Calculated properties

With r2SCAN, we obtain for HfPbGe2O8 [Pmmm] a theoretical band gap Eg of 1.08 eV.

Calculations on Cu6 In2 N1 [Fm-3m] with r²SCAN+D3(BJ) yield a theoretical band gap Eg of 0.00 eV.

Calculations on Fe2 La1 [Fd-3m] with PBEsol yield a theoretical band gap Eg of 0.00 eV.

With N12-SX, we obtain for As2 S1 Sc3 [Immm] a theoretical band gap Eg of 0.00 eV.

With RS-DDH, we obtain for Cs1 Ir1 Se2 [P-3m1] (fixed CsIrS2 cell) a theoretical band gap Eg of 1.69 eV.

With HSE06, we obtain for B2 Co1 Ir2 Sc1 [Cccm] a theoretical band gap Eg of 0.00 eV.

With MS1, we obtain for Ba1 O6 Pt1 W1 [P312] a theoretical band gap Eg of 2.01 eV.

With PBEsol, we obtain for C2 Nb4 Sb1 Si1 [P-6m2] a theoretical band gap Eg of 0.00 eV.

With revTPSS, we obtain for MgGeS3 [R-3] a theoretical band gap Eg of 1.11 eV.

Experimentally, Cd1 Se1 (phase not stated) has a band gap of 1.74 eV (bulk, direct). Calculations on Cd1 Se1 [P6222] with HISS yield a theoretical band gap Eg of 1.23 eV.

With HSE06, we obtain for Bi2 O4 Pb1 [R-3m] a theoretical band gap Eg of 2.77 eV.

Calculations on Pt2 Ta1 [Immm] ([100]–[010] shear strain: +3.6%) with HSE06 yield a theoretical band gap Eg of 0.00 eV.

Calculations on Cd1 Pt2 Sc1 [I-4m2] (fixed ScPt2In cell) with HISS yield a theoretical band gap Eg of 0.00 eV.

Calculations on BiSbTe [C2/m] (at 1 GPa) with rev-vdW-DF2 yield a theoretical band gap Eg of 0.00 eV.

With HSE06, we obtain for Mo2 Ta1 V1 [Cmmm] a theoretical band gap Eg of 0.00 eV.

As measured, B1 S1 (rhombohedral layered r-B1 S1, R-3m) has a band gap of 3.1 eV (powder, 300 K, UV-visible absorption spectroscopy). Calculations on B1 S1 [R3m] with mBEEF yield a theoretical band gap Eg of 2.46 eV.

With r2SCAN, we obtain for Cs1 K3 Se2 [P-4m2] a theoretical band gap Eg of 2.17 eV.

With r2SCAN, we obtain for ZnTiN2 [I-42d] (+2.25% shear strain between [001] and [100]) a theoretical band gap Eg of 1.99 eV.

With HSE06, we obtain for half-Heusler TiIrAs [F-43m] (+1% biaxial strain in the (001) plane, other dimensions held) a theoretical band gap Eg of 1.37 eV.

Calculations on Au2HgSiS4 [I-42m] with HSE06 yield a theoretical band gap Eg of 0.76 eV.

Calculations on Al2 Ca1 O4 [Cmcm] with DSH yield a theoretical band gap Eg of 7.92 eV.

With PBEsol, we obtain for C1 Si1 Y3 [Pm-3m] a theoretical band gap Eg of 0.00 eV.

In the lab, unstrained HgSe (F-43m) shows a band gap of 0.0 eV (zero-gap material). Calculations on cinnabar-type HgSe (fixed CdSe cell) with LAK yield a theoretical band gap Eg of 1.13 eV.

With WC, we obtain for Ca1 Pt4 Y1 Zn2 [P-6m2] a theoretical band gap Eg of 0.00 eV.